DFT results

NaNpMo2O8 (space group I-4, No. 82) by r²SCAN+U -> EFG Vzz (Na) -0.30 ×10²¹ V/m², EFG asymmetry parameter η at the Na site 0.27, abs(CQ) for Na 0.757 MHz, highest NQR transition frequency for Na 0.383 MHz
Nd2WO6 (space group P2_12_12_1, No. 19) by r2SCAN meta-GGA -> EFG Vzz (W) 13.6 ×10²¹ V/m², EFG asymmetry parameter η at the W site 0.66
CaNiCu2 (space group R3m, No. 160) by r2SCAN meta-GGA -> EFG Vzz (Ca) -3.76 ×10²¹ V/m², EFG asymmetry parameter η at the Ca site 0.00, abs(CQ) for Ca 3.71 MHz, highest NQR transition frequency for Ca 0.796 MHz, EFG Vzz (Ni) 2.97 ×10²¹ V/m², EFG asymmetry parameter η at the Ni site 0.00
D022 TiAl3 by r2SCAN meta-GGA -> EFG Vzz (Ti) -2.47 ×10²¹ V/m², EFG asymmetry parameter η at the Ti site 0.00, abs(CQ) for Ti 14.7 MHz, highest NQR transition frequency for Ti 3.16 MHz; vs measured: quadrupole coupling 14.39 MHz (for Ti, for ⁴⁹Ti, at room temperature, by nuclear magnetic resonance)
Sc5HfSb6 (space group C2/m, No. 12) by r²SCAN+rVV10 -> EFG Vzz (Hf) 0.37 ×10²¹ V/m², EFG asymmetry parameter η at the Hf site 0.43, abs(CQ) for Hf 30.0 MHz, highest NQR transition frequency for Hf 6.31 MHz
EuB12H12 (space group P31c, No. 159) by r2SCAN meta-GGA -> EFG Vzz (Eu) -4.84 ×10²¹ V/m², EFG asymmetry parameter η at the Eu site 0.00, abs(CQ) for Eu 106 MHz, highest NQR transition frequency for Eu 31.7 MHz
TmNiO3 (space group Pnma, No. 62) by r²SCAN+U -> EFG Vzz (Ni) -0.90 ×10²¹ V/m², EFG asymmetry parameter η at the Ni site 0.62, abs(CQ) for Ni 3.51 MHz, highest NQR transition frequency for Ni 1.86 MHz
WP4O13 (space group P-1, No. 2) by r²SCAN+rVV10 -> EFG Vzz (W) 17.6 ×10²¹ V/m², EFG asymmetry parameter η at the W site 0.99
La3PtNTe (space group P2_1/m, No. 11) by r²SCAN+rVV10 -> EFG Vzz (N) -1.23 ×10²¹ V/m², EFG asymmetry parameter η at the N site 0.34, abs(CQ) for N 0.610 MHz, highest NQR transition frequency for N 0.510 MHz, EFG Vzz (Te) 6.95 ×10²¹ V/m², EFG asymmetry parameter η at the Te site 0.07
Bi2Sn6Se9 (space group Cmcm, No. 63) by r²SCAN+rVV10 -> EFG Vzz (Bi) -3.78 ×10²¹ V/m², EFG asymmetry parameter η at the Bi site 0.07, abs(CQ) for Bi 38.5 MHz, highest NQR transition frequency for Bi 6.42 MHz
stannite Cu2CdSnSe4 by r2SCAN meta-GGA -> EFG Vzz (Sn) -1.11 ×10²¹ V/m², EFG asymmetry parameter η at the Sn site 0.00, EFG Vzz (Se) 23.8 ×10²¹ V/m², EFG asymmetry parameter η at the Se site 0.30
BaPdAuIn (space group R3m, No. 160) by r2SCAN meta-GGA -> EFG Vzz (Ba) -10.7 ×10²¹ V/m², EFG asymmetry parameter η at the Ba site 0.00, abs(CQ) for Ba 61.2 MHz, highest NQR transition frequency for Ba 30.6 MHz, EFG Vzz (Pd) 8.62 ×10²¹ V/m², EFG asymmetry parameter η at the Pd site 0.00
CaIn5Bi2 (space group Pbam) by r²SCAN+rVV10 -> EFG Vzz (Ca) -0.43 ×10²¹ V/m², EFG asymmetry parameter η at the Ca site 0.51, abs(CQ) for Ca 0.428 MHz, highest NQR transition frequency for Ca 0.089 MHz, EFG Vzz (Bi) 28.8 ×10²¹ V/m², EFG asymmetry parameter η at the Bi site 0.17
Nb4Ga2N (space group Pbam, No. 55) by r2SCAN meta-GGA -> EFG Vzz (Ga) -8.89 ×10²¹ V/m², EFG asymmetry parameter η at the Ga site 0.71, abs(CQ) for Ga 36.8 MHz, highest NQR transition frequency for Ga 19.9 MHz, EFG Vzz (N) 0.46 ×10²¹ V/m², EFG asymmetry parameter η at the N site 0.22
AgMgCrF6 (space group P-31c, No. 163) by r²SCAN+U -> EFG Vzz (Cr) 0.82 ×10²¹ V/m², EFG asymmetry parameter η at the Cr site 0.00, abs(CQ) for Cr 2.99 MHz, highest NQR transition frequency for Cr 1.50 MHz, EFG Vzz (F) 7.14 ×10²¹ V/m², EFG asymmetry parameter η at the F site 0.77
SrPtZn6 (space group P4/mmm) by r2SCAN meta-GGA -> EFG Vzz (Sr) 2.26 ×10²¹ V/m², EFG asymmetry parameter η at the Sr site 0.00, abs(CQ) for Sr 16.7 MHz, highest NQR transition frequency for Sr 2.78 MHz
Ti4ZnGaC2 (space group P-6m2, No. 187) by r2SCAN meta-GGA -> EFG Vzz (Zn) -11.1 ×10²¹ V/m², EFG asymmetry parameter η at the Zn site 0.00, abs(CQ) for Zn 32.8 MHz, highest NQR transition frequency for Zn 9.85 MHz, EFG Vzz (Ga) -15.6 ×10²¹ V/m², EFG asymmetry parameter η at the Ga site 0.00
MnGa2Se4 (space group P-42m, No. 111) by r²SCAN+rVV10 -> EFG Vzz (Mn) -1.79 ×10²¹ V/m², EFG asymmetry parameter η at the Mn site 0.00, abs(CQ) for Mn 14.3 MHz, highest NQR transition frequency for Mn 4.28 MHz, EFG Vzz (Ga) -0.66 ×10²¹ V/m², EFG asymmetry parameter η at the Ga site 0.58
Sr2Ag6Ga3 (space group R-3c) by r2SCAN meta-GGA -> EFG Vzz (Ga) -3.34 ×10²¹ V/m², EFG asymmetry parameter η at the Ga site 0.62, abs(CQ) for Ga 13.8 MHz, highest NQR transition frequency for Ga 7.32 MHz
TiS2 (space group R-3m, No. 166) by r²SCAN+rVV10 -> EFG Vzz (Ti) -1.72 ×10²¹ V/m², EFG asymmetry parameter η at the Ti site 0.00, abs(CQ) for Ti 10.3 MHz, highest NQR transition frequency for Ti 2.20 MHz, EFG Vzz (S) -1.47 ×10²¹ V/m², EFG asymmetry parameter η at the S site 0.00
Mg8In2Sb (space group C2/m, No. 12) by r2SCAN meta-GGA -> EFG Vzz (In) 5.47 ×10²¹ V/m², EFG asymmetry parameter η at the In site 0.55, abs(CQ) for In 102 MHz, highest NQR transition frequency for In 16.6 MHz, EFG Vzz (Sb) 3.81 ×10²¹ V/m², EFG asymmetry parameter η at the Sb site 0.36
La2Rh4ZnSn3 (space group P-4m2, No. 115) by r2SCAN meta-GGA -> EFG Vzz (La) -3.37 ×10²¹ V/m², EFG asymmetry parameter η at the La site 0.45, abs(CQ) for La 16.8 MHz, highest NQR transition frequency for La 3.52 MHz, EFG Vzz (Zn) 2.13 ×10²¹ V/m², EFG asymmetry parameter η at the Zn site 0.00
V2MoZn (space group P4/mmm) by r2SCAN meta-GGA -> EFG Vzz (V) -0.81 ×10²¹ V/m², EFG asymmetry parameter η at the V site 0.00, abs(CQ) for V 1.02 MHz, highest NQR transition frequency for V 0.219 MHz, EFG Vzz (Mo) 4.40 ×10²¹ V/m², EFG asymmetry parameter η at the Mo site 0.00
ZrGeTeSe3 (space group Cmc21) by r²SCAN+rVV10 -> EFG Vzz (Zr) -3.38 ×10²¹ V/m², EFG asymmetry parameter η at the Zr site 0.23, abs(CQ) for Zr 14.4 MHz, highest NQR transition frequency for Zr 4.27 MHz, EFG Vzz (Ge) -12.5 ×10²¹ V/m², EFG asymmetry parameter η at the Ge site 0.07